{"formula": "Ba2BiNbO6", "sg": "I4/m", "xc": "DFT-r2SCAN", "volume [Å³ per atom]": 16}
{"formula": "Na2Pb4V2O9", "sg": "C2", "xc": "r2SCAN+U", "remark": "the magnetic order is undecided", "net magnetic moment [μB per atom]": 0.1}
{"formula": "MnVF4", "sg": "P21/c", "xc": "r2SCAN+U", "largest atomic moment [μB]": 4.25, "magnetisation [T]": 0.00, "lead of parallel spins over the best other order [meV per magnetic atom]": -9}
{"formula": "Lu3Ir3Ga8", "sg": "Immm", "xc": "DFT-r2SCAN", "volume [Å³ per atom]": 17}
{"formula": "Hf2TiO6", "sg": "Pca21", "case": "no spin", "xc": "DFT-HSE06", "formation energy [eV per atom]": -3.4}
{"formula": "Hg3ICl", "sg": "I4mm", "xc": "DFT-HSE06", "computed least direct gap [eV]": 2.24}
{"formula": "Na6(SO4)2ClF", "sg": "Fm-3m", "xc": "DFT-r2SCAN", "bulk modulus [GPa]": 47}
{"formula": "antifluorite Li2Te", "sg": "Fm-3m", "xc": "DD-r2SCANH with spin-orbit coupling", "excess of the least direct gap over the band gap by DD-r2SCANH [eV]": 0.90}
{"formula": "Ge3SbTe2", "sg": "R3m", "xc": "r2SCAN+D4", "volume [Å³ per atom]": 28}
{"formula": "H2As4O2S3", "sg": "P1", "xc": "r2SCAN+D4", "volume [Å³ per atom]": 19}
{"formula": "NaNiMoF6", "sg": "P321", "xc": "r2SCAN+U", "formation energy [eV per atom]": -2.7}
{"formula": "Bi2Te3", "sg": "C2/m", "xc": "r2SCAN+rVV10", "volume [Å³ per atom]": 35, "measured": "Bi2Te3 (R-3m): volume = 33.95 Å³/atom (diffraction)"}
{"formula": "NiV2O6", "sg": "P-31m", "xc": "DFT-PBE", "computed least direct gap [eV]": 0.71}
{"formula": "trirutile NiSb2O6", "xc": "r2SCAN+U", "density [g/cm³]": 6.58, "energy above competing phases [meV/atom]": -163}
{"formula": "CrTeI", "sg": "Pmmn", "xc": "DFT-PBE", "net magnetic moment [μB per atom]": 1.0}
{"formula": "Na3Fe2O3(PO4)", "sg": "P1", "xc": "DFT-PBE", "computed least direct gap [eV]": 1.62}
{"formula": "Hf2CS2", "sg": "P-3m1", "xc": "DFT-r2SCAN", "volume [Å³ per atom]": 19}
{"formula": "BiCuOTe", "sg": "P4/nmm", "xc": "DFT-HSE06", "net magnetic moment [μB per atom]": 0.0}
{"formula": "NaAgTe", "sg": "P63/mmc", "xc": "DFT-HSE06", "computed band gap [eV]": 1.1}
{"formula": "TlBiF6", "sg": "R-3", "xc": "HSE06 under pressure (with r2SCAN's cells and pressures)", "least direct HSE06 gap's slope with the logarithm of the volume [eV]": 5.04}
{"formula": "Zr2Mn3Sn", "sg": "R-3m", "xc": "DFT-PBE", "density [g/cm³]": 7.67, "energy above competing phases [meV/atom]": 139, "cohesive energy [eV/atom]": 4.70, "states at Fermi level [per eV per atom]": 0.90}
{"formula": "KPt2S3", "sg": "R-3m", "xc": "DFT-HSE06", "volume [Å³ per atom]": 23, "measured": "volume = 22.63 Å³/atom (diffraction)"}
{"formula": "K2HgSnSe4", "sg": "I-42m", "xc": "DFT-PBE", "formation energy [eV per atom]": -0.7}
{"formula": "RbSnCl3", "sg": "R3m", "xc": "DFT-r2SCAN", "volume [Å³ per atom]": 35}